{"formula": "low quartz (silicon dioxide)", "case": "N-on-O substitution (N_O), N doping level: 16.7%", "xc": "HSE06", "theoretical maximum bandgap in the neighbourhood of the Fermi energy [eV]": 3.662, "theoretical energy gap between occupied and unoccupied states [eV]": 2.792, "total magnetic moment per cell [Bohr magnetons]": 1, "largest atomic spin magnetic moment [Bohr magnetons]": 0.582, "experimental value": "undoped SiO2 (quartz, P3121): band gap = 9.0 eV (approximate)"}
{"formula": "aluminium hydride", "sg": "R-3c, No. 167", "case": "Si-on-Al substitution (Si_Al), (0001)-oriented, in-plane biaxial strain of -1.6%, 1 of 16 sites doped", "xc": "r2SCAN", "theoretical maximum bandgap in the neighbourhood of the Fermi energy [eV]": 2.344, "theoretical energy gap between occupied and unoccupied states [eV]": 0.000, "experimental value": "undoped AlH3 (R-3c): optical gap = 3.72 eV (powder, UV-vis diffuse reflectance absorption edge)"}
{"formula": "Rh2O3(II)-type aluminium oxide", "case": "neutral missing O atom (v_O) (site 2 of 2), calculated in a cell of 40 atoms", "xc": "PBE+D3", "theoretical maximum bandgap in the neighbourhood of the Fermi energy [eV]": 3.331, "theoretical energy gap between occupied and unoccupied states [eV]": 3.331, "experimental value": "undoped Al2O3 (phase not stated): band gap = 8.8 eV"}
{"formula": "ordered NaCl0.75Br0.25", "sg": "Immm, No. 71", "case": "Mg-on-Na substitution (Mg_Na) (site 1 of 3), biaxial ε_∥ = -0.75% on (100), 25% Mg", "xc": "HSE06", "theoretical maximum bandgap in the neighbourhood of the Fermi energy [eV]": 4.202, "theoretical energy gap between occupied and unoccupied states [eV]": 0.000}
{"formula": "Cd5ZnS6", "sg": "P3m1, No. 156", "xc": "LDA", "theoretical maximum bandgap in the neighbourhood of the Fermi energy [eV]": 0.891, "theoretical energy gap between occupied and unoccupied states [eV]": 0.891}
{"formula": "HfSSe", "sg": "P2_1/m, No. 11", "case": "Te-on-S substitution (Te_S), 1-in-8 replacement", "xc": "r2SCAN+D3(BJ)", "theoretical maximum bandgap in the neighbourhood of the Fermi energy [eV]": 0.908, "theoretical energy gap between occupied and unoccupied states [eV]": 0.908}
{"formula": "soluble anhydrite (calcium sulphate)", "sg": "P6_222, No. 180", "case": "neutral interstitial S (S_i), calculated in a cell of 36 atoms", "xc": "PBEsol", "theoretical maximum bandgap in the neighbourhood of the Fermi energy [eV]": 2.008, "theoretical energy gap between occupied and unoccupied states [eV]": 1.261}
{"formula": "ordered Mg0.75Zn0.25O", "sg": "Pm-3m, No. 221", "case": "neutral missing Mg atom (v_Mg), calculated in a cell of 32 atoms", "xc": "HSE06", "remark": "doubtful: the moment doesn't fit the electron count, so bands are partly filled on this k-mesh", "theoretical maximum bandgap in the neighbourhood of the Fermi energy [eV]": 3.981, "theoretical energy gap between occupied and unoccupied states [eV]": 0.000, "total magnetic moment per cell [Bohr magnetons]": 0.750, "largest atomic spin magnetic moment [Bohr magnetons]": 0.103}